Calculated properties

When Po₂S₃O [Pn-3m] is calculated with r²SCAN, the near-Fermi-level density of states (DOS, window half-width ≈ 0.4 eV) is 0.277 states/eV per atom.
We ran r2SCAN+SOC on the (110) surface of Pd4AuCu [P4/mmm] (11.7 Å film) and found that its near-Fermi-level density of states (DOS, window half-width ≈ 0.2 eV) is 1.215 states/eV per atom.
We ran r2SCAN+D3(BJ)-ATM on ZrS₂Br₂ [C2/m] and found that its effective mass of electrons is 2.79 mₑ.
We ran r²SCAN on neutral Sn_Ge in In₂SnGeTe₄ [P2/m] (32-atom cell, from the pure elements) and found that its defect formation enthalpy ΔHf is -0.53 eV.
We ran PBEsol on Ba₂Pd₂SeS₃ [Pm] and found that its polycrystalline shear wave velocity is 1.746 km/s and its Debye characteristic temperature from elastic data is 198.4 K.
We ran HISS on the (010) surface plane of rubidium lithium iodide (Rb₃Li₂I₅) [Immm] (6.1 Å film) and found that its theoretical minimum direct band gap is 4.839 eV.
We ran PBEsol on the (110) surface plane of titanium niobium carbide (TiNbC₂) [P4/mmm] (8.8 Å film) and found that its near-Fermi-level density of states (DOS, window half-width ≈ 0.2 eV) is 0.248 states/eV per atom.
When intermetallic Zr₂In₃ [P4/m] is calculated with PET-OMat-S (machine-learned potential), the Voigt–Reuss–Hill shear modulus is 48.56 GPa, the Hill-averaged Young's modulus is 122.0 GPa, the elastic modulus C11 is 140.7 GPa, the elastic modulus C12 is 47.87 GPa, the elastic modulus C13 is 63.10 GPa and the elastic modulus C33 is 122.1 GPa.
When a neutral Mg vacancy (site 2 of 2) in Mg2IrInO6 [R3] (40-atom cell) is calculated with PBEsol (remark: not the ground state), the total magnetization of the cell is 9.907 μ_B and the max. atomic spin moment ms is 1.112 μ_B.
We ran PBEsol on SrH4N2 [I41/amd] and found that its V/N is 11.5 Å^3/atom. Experiment gives it a volume of 11.58 Å³/atom (diffraction).
When the (010) surface plane of intermetallic TiMoAl₂ [Imm2] (8.4 Å film) is calculated with mBEEF (remark: doubtful: it includes the strain energy of another functional's geometry), the surface formation energy is 1.93 J m-2.
When the (010) surface plane of magnesium nickel phosphide (MgNi₅P₂) [Immm] (12.7 Å film) is calculated with BEEF-vdW, the work function φ is 4.36 eV.
When the (100) surface plane of magnesium cadmium telluride (Mg₂Cd₃Te₅) [Imm2] (6.9 Å film) is calculated with PBEsol, the VBM depth below vacuum is 5.45 eV.
When the (110) surface plane of Al₂SbBi [I-42d] (8.8 Å film) is calculated with vdW-DF2, the E_vac − E_CBM is 3.80 eV.
We ran HISS+SOC on the (001) surface of Na4UO5 [I4/m] (9.2 Å film) and found that its E_vac − E_CBM is 1.03 eV.
When the (10-10) surface plane of barium copper silicide (BaCu₂Si) [P6₃/mmc] (10.7 Å film) is calculated with PBEsol, the work function φ is 2.96 eV.
When neutral Bi_Te in Sr₃Bi₂S₄Te₂ [R-3m] (33-atom cell) is calculated with HSE06+D3(BJ), the theoretical maximum gap around the Fermi energy is 1.038 eV and the theoretical gap between the highest occupied and lowest unoccupied levels is 0.000 eV.
When VPdAu [I4mm] is calculated with HSEsol, the theoretical E_gap is 0.00 eV.
When Sc₂C₃N₆ [C2/m] is calculated with PBEsol, the polycrystalline shear wave velocity is 4.408 km/s and the Debye characteristic temperature from elastic data is 664.5 K.
When Bi_Si in wurtz-stannite Cu₂MnSiSe₄ (1 in 4) is calculated with rVV10+U, the total magnetization of the cell is 19 μ_B and the max. atomic spin moment ms is 4.508 μ_B.
When InSbSTe₂ [Pm] is calculated with r2SCAN+D3(BJ), the formation energy is -0.36 eV per atom.
We ran r²SCAN on neutral V_Fe (6-fold site) in magnesium chromium iron oxide (MgCr₃Fe₂O₈) [R3m] (28-atom cell, from the pure elements) (remark: doubtful: the reference from which the result counts may be unsound) and found that its defect formation enthalpy ΔHf is 1.47 eV.
We ran r²SCAN on the (001) surface plane of intermetallic NbRu₆Al₅ [Immm] (12.7 Å film) and found that its near-Fermi-level density of states (DOS, window half-width ≈ 0.2 eV) is 0.742 states/eV per atom.
When neutral Fe_Pt in intermetallic Fe₂Co₂Pt [R3m] (35-atom cell) is calculated with PBEsol, the near-Fermi-level density of states (DOS, window half-width ≈ 0.4 eV) is 1.109 states/eV per atom, the spin polarization near EF is -48.81 %, the total magnetization of the cell is 64.56 μ_B and the max. atomic spin moment ms is 2.720 μ_B.
When the (001) surface plane of BiAsS₃ [Pnma] (6.5 Å film) is calculated with HSE06, the avg. NN distance rNN is 2.434 Å, the extent of the slab's atomic coordinates along the surface normal is 6.440 Å and the minimum interatomic distance is 2.242 Å.
When yttrium scandium gallium nitride (Y₂ScGaN₄) [C2/m] is calculated with MACE-MPA-0+D3(BJ) (machine-learned potential), the Voigt–Reuss–Hill shear modulus is 81.59 GPa, the Hill-averaged Young's modulus is 210.8 GPa, the Hill-averaged Poisson ratio is 0.292, the longitudinal sound speed in the polycrystalline material is 6.901 km/s, the polycrystalline shear wave velocity is 3.742 km/s and the Debye characteristic temperature from elastic data is 536.9 K.
When Co_Nb in strontium aluminum niobate [Fm-3m] (1 in 4) is calculated with HSE06 (remark: doubtful: it includes the strain energy of another functional's geometry), the substitution energy is 9.97 eV.
When Pt substituting for Ag in AgCu4Bi [F-43m] (1 in 4) is calculated with rev-vdW-DF2 (remark: doubtful), the substitution energy is -0.04 eV.
When neutral Hᵢ in francium copper arsenide (Fr₃Cu₃As₂) [R-3m] (32-atom cell, from the pure elements) is calculated with r²SCAN (remark: doubtful), the defect formation enthalpy ΔHf is 1.25 eV.
We ran r²SCAN on neutral V_Mn in intermetallic MnRh₃Zn₄ [P4/mmm] (32-atom cell) and found that its average outward displacement of the defect's nearest neighbors is -0.053 Å and its maximum host-atom displacement Δr_max is 0.126 Å.
We ran r²SCAN on neutral P_B (site 3 of 5) in B₅N₃P₂ [R3m] (40-atom cell, from the pure elements) and found that its defect formation enthalpy ΔHf is 5.80 eV.
When Sc substituting for La in La2RhCo3As4 [P-4m2] (12.5% Sc) is calculated with PBEsol (remark: doubtful: the k-mesh, or the interpolation on it, may be too coarse), the total magnetization of the cell is 2.538 μ_B and the max. atomic spin moment ms is 0.704 μ_B.